{"compound": "C6H4BrNO", "space_group": "P21/c, monoclinic", "method": "r2SCAN+D3(BJ)", "volume per atom [Å³/atom]": 12, "observed": "volume 12.52 Å³/atom (290 K, diffraction)"}
{"compound": "Ti2CrCN2", "space_group": "Fmm2, orthorhombic", "system": "external pressure of 8 GPa", "method": "BLYP", "magnetization M [Bohr magnetons per atom]": 0.0}
{"compound": "La2Ni2O7", "space_group": "Fd-3m", "method": "HISS", "elastic stiffness constant C44 [GPa]": 118.2, "isotropic Poisson ratio (VRH)": 0.289, "v_L (polycrystal) [km s⁻¹]": 7.133, "shear sound speed (polycrystalline) [km s⁻¹]": 3.886, "Debye temperature from elastic constants [K]": 567.5}
{"compound": "Li7Nb12S24", "space_group": "P-1", "method": "DFT (PBEsol)", "density of states within about 0.4 eV of the Fermi energy [states/eV per atom]": 0.384, "Voigt–Reuss–Hill shear modulus [GPa]": 41.93, "polycrystalline Young's modulus (Hill) [GPa]": 102.2, "isotropic Poisson ratio (VRH)": 0.219, "v_L (polycrystal) [km s⁻¹]": 5.174, "shear sound speed (polycrystalline) [km s⁻¹]": 3.104}
{"compound": "Li3NpS4", "space_group": "C2/c, monoclinic", "method": "DFT (PBEsol)", "crystal density [g/cm3]": 4.476, "average nearest-neighbor distance ⟨d_NN⟩ [Å]": 2.552, "length of lattice vector a [Å]": 7.322, "lattice constant b [Å]": 14.82, "cell parameter along the c axis [Å]": 6.359, "conventional-cell β [°]": 123.9}
{"compound": "Nb2MoSe6", "space_group": "C2/m, monoclinic", "method": "r2SCAN+SOC", "remark": "doubtful: it includes the strain energy of another functional's geometry", "heat of formation [eV/atom]": -0.8}
{"compound": "HfTaSeTe3", "space_group": "Pm, monoclinic", "system": "+2% equibiaxial strain in (001)", "method": "r2SCAN+rVV10", "length of lattice vector a [Å]": 6.660, "lattice constant b [Å]": 3.837, "cell parameter along the c axis [Å]": 6.636, "crystal density [g/cm3]": 8.042, "average nearest-neighbor distance ⟨d_NN⟩ [Å]": 2.731, "d_min(Se–first shell) [Å]": 2.636}
{"compound": "CS2", "space_group": "P-3m1, trigonal", "method": "r2SCAN+rVV10", "crystal density [g/cm3]": 2.962, "average nearest-neighbor distance ⟨d_NN⟩ [Å]": 2.090, "length of lattice vector a [Å]": 2.907, "cell parameter along the c axis [Å]": 5.833, "shortest interatomic distance involving C [Å]": 2.090, "observed": "CS2 (phase not stated): density 1.5539 g/cm³ (157.5 K)"}
{"compound": "Lu2CrAlO6", "space_group": "P4/mmm, tetragonal", "method": "mTASK", "remark": "not the ground state", "effective mass of electrons [m_e]": 0.59}
{"compound": "RbCl2", "space_group": "I4/mmm, tetragonal", "system": "+3% (110) biaxial strain, out-of-plane dimension fixed", "method": "HISS", "effective mass of electrons [m_e]": 1.42}
{"compound": "Cd3S2Se", "space_group": "P63mc", "method": "r2SCAN+SOC", "theoretical minimum direct band gap [eV]": 1.141}
{"compound": "Hf2CoCu3Al2", "space_group": "P3m1, trigonal", "system": "uniaxial [11-20] strain of +1.6%", "method": "r2SCAN+rVV10", "theoretical band gap E_g [eV]": 0.0}
{"compound": "SnS", "space_group": "Imm2, orthorhombic", "system": "uniaxial [001] strain of +2%", "method": "vdW-DF3-opt1", "strain energy [meV/atom]": 1.733, "axial stress under uniaxial loading (tensile positive) [GPa]": 1.174}
{"compound": "Cd2SeTe", "space_group": "Amm2, orthorhombic", "method": "rev-vdW-DF2", "density of states within about 0.2 eV of the Fermi energy [states/eV per atom]": 0.258, "average electron speed at the Fermi level [10⁵ m/s]": 4.811}
{"compound": "Zr2Co2Sn", "space_group": "P4/mbm, tetragonal", "system": "+3% [001] uniaxial strain, lateral dimensions fixed", "method": "DFT (r2SCAN)", "theoretical band gap E_g [eV]": 0.0}
{"compound": "Ta2Re", "space_group": "I4/mmm, tetragonal", "method": "DFT (PBEsol)", "remark": "without LO-TO splitting", "top zone-centre optical mode [cm^-1]": 208}